r²SCAN run on Hf4SnSe6Te4 in P3m1 finished: DOS near EF (about ±0.4 eV) = 0.153 states/eV per atom
r²SCAN run on Ta5B6 in Cmmm finished: cell length a = 3.146 angstrom, lattice constant b = 22.67 angstrom, c = 3.291 angstrom, mass density = 13.72 g/cc, avg. NN distance rNN = 2.094 angstrom [experiment: a = 3.139, b = 22.602, c = 3.289 Å (diffraction, on the paper's own axes)]
PET-OMAD-S (machine-learned potential) run on SnZn2Te4 in I-42m finished: C11 = -110.5 GPa, C12 = -137.4 GPa, C13 = 74.62 GPa, C33 = 49.89 GPa, C44 = 24.94 GPa
GLLB-SC run on MgZnSe2 in Pmc21 finished: orientationally averaged effective hole mass (harmonic average) = 0.483 m_e
LDA run on Nb2Sn2PtS10 in P-3m1 finished: DOS near EF (about ±0.4 eV) = 0.277 states/eV per atom
PET-OMAD-S (machine-learned potential) run on hexagonal Pd2Si, (11-20)-plane biaxial strain: -3% finished: average volume per atom = 13.7 A^3/atom [experiment: unstrained Pd2Si (P-62m): volume 13.94 Å³/atom (diffraction)]
r²SCAN run on CrW2TiN4 in P3m1, (0001)-plane biaxial strain: -2.4% finished: cell length a = 2.770 angstrom, c = 22.30 angstrom, mass density = 11.73 g/cc, avg. NN distance rNN = 2.102 angstrom, shortest Cr nearest-neighbour distance = 2.006 angstrom, d_max from Cr to its first coordination shell = 2.095 angstrom
GGA-PBEsol run on Cd5S3SeTe in R3m, pressurized to 8 GPa finished: DOS near EF (about ±0.2 eV) = 0.139 states/eV per atom